First-principles data

## Li2SnN2 (P-3m1), (11-20) surface plane, 4.9 Å film
DFT-HSE06 results
ionization potential: 4.91 eV

## GeSSe (P3m1), 2D sheet, 1 layer
PBE+D3(BJ) results
remark: doubtful
ionization potential: 5.95 eV

## Al2TeSe, S substituting for Se in a sheet, 1 in 12
PBE+D3 results
remark: doubtful
ionization potential: 5.39 eV

## InGaSeTe, sheet
DFT-PBEsol results
remark: doubtful
ionization potential: 4.89 eV

## alpha-PbF2 (Pnma), (001) surface, 11.7 Å film
HSE06@PBE results
ionization potential: 7.62 eV

## tin disulfide (I-42d), (110) surface plane, 11.7 Å film
MS2 results
ionization potential: 6.74 eV
experiment: SnS2 (P-3m1): ionisation energy = 6.44 eV (single crystal, 300 K, slight surface contamination, possible band bending, XPS)

## IGZO (R3m), (11-20) surface plane, 8.2 Å film
DFT (LDA) results
ionization potential: 6.32 eV

## Al2SiO5 (Cmcm), (001) surface plane, 9.1 Å film
DFT-PBE results
ionization potential: 7.91 eV

## SnGe2Se2Te (P3m1), (11-20) surface, 8.3 Å film
DFT-PBE results
ionization potential: 4.84 eV

## quartz (silica) (P3221), (0001) surface plane, 7.3 Å film
DFT-PBEsol results
ionization potential: 8.51 eV
experiment: SiO2 (amorphous): ionisation energy = 9.4 eV

## titanium dioxide, thin (001)-oriented layer, about 14 Å thick, with Se for the outermost O
DFT-HSE06 results
ionization potential: 7.25 eV

## ordered Hg0.5Zn0.5S (P3m1), (11-20) surface plane, 3.9 Å film
DFT-PBE results
ionization potential: 6.07 eV

## layered hexagonal aluminum nitride, (10-10) surface plane, 11.5 Å film
revPBE+D3 results
ionization potential: 4.53 eV
experiment: AlN (P63mc): ionisation energy = 9.5 eV (air-exposed epitaxial film, unchanged after sputter and anneal, synchrotron ARUPS)

## InAlP2 (Pmn21), (100) surface, 6.0 Å film
DFT-PBEsol results
ionization potential: 5.54 eV

## PZT 50/50 (Amm2), (010) surface plane, 16.1 Å film
DFT-PBE results
ionization potential: 5.31 eV

## zirconium germanate, thin (001)-oriented layer, about 10 Å thick, with Se for the outermost O
DFT-r2SCAN results
ionization potential: 5.07 eV

## ordered Cd0.5Zn0.5S (P3m1), (11-20) surface plane, 8.0 Å film
AM05 results
ionization potential: 6.14 eV

## 3C-silicon carbide (F-43m), (110) surface plane, 15.4 Å film, hydrogen-capped
DFT-HSE06 results
ionization potential: 5.71 eV

## diamond cubic Si (Fd-3m), (001) surface, 9.5 Å film, hydrogen-capped
WC results
ionization potential: 5.06 eV

## rh-indium oxide, (0001) surface plane, 4.9 Å film
PBEsol+D3(BJ) results
ionization potential: 5.79 eV
experiment: In2O3 (Ia-3): ionisation energy = 8.15 eV

## ordered Ga0.8Al0.2Sb (Imm2), (100) surface plane, 8.8 Å film
DFT-r2SCAN results
ionization potential: 4.81 eV

## ordered InSe0.5S0.5 (R3m), 2D sheet, 2 layers
PBE0@PBE results
remark: doubtful
ionization potential: 6.80 eV

## Cu2InAlO4 (C2/m), (010) surface, 6.1 Å film
DFT-PBEsol results
ionization potential: 4.74 eV

## antimony selenide (Pnma), 2D sheet, 1 layer
r2SCAN+rVV10 results
ionization potential: 5.36 eV
experiment: Sb2Se3 (orthorhombic, Pbnm setting, Pnma): ionisation energy = 5.13 eV ((100) face, XPS valence band edge and secondary electron cut-off)

## CdTeMoO6 (P-421m), 2D sheet, 1 layer
PBE+D3(BJ) results
ionization potential: 8.06 eV

## MoWS4 (C2/m), sheet, 1 layer
DFT-PBE results
ionization potential: 5.81 eV

## ScInGa2O6 (P-3m1), (10-10) surface plane, 8.6 Å film
PBE+rVV10L results
ionization potential: 6.36 eV

## ordered Sn0.5Ge0.5O2 (P21/c), (010) surface plane, 4.7 Å film
HSE06@PBE results
ionization potential: 9.54 eV

## La3LuO6 (Cm), (010) surface, 7.7 Å film
DFT-PBE results
ionization potential: 3.98 eV

## 2H-MoTe2 (P63/mmc), sheet, 3 layers
HSE06@PBE results
ionization potential: 4.86 eV
experiment: MoTe2 (P63/mmc): ionisation energy = 4.9 eV ((0001) face, photoemission)

## Bi2S3 (R-3m), sheet, 1 layer
HSE06@PBE results
ionization potential: 6.79 eV

## monoclinic InGaO3, (100) surface plane, 6.4 Å film
DFT-PBEsol results
ionization potential: 6.82 eV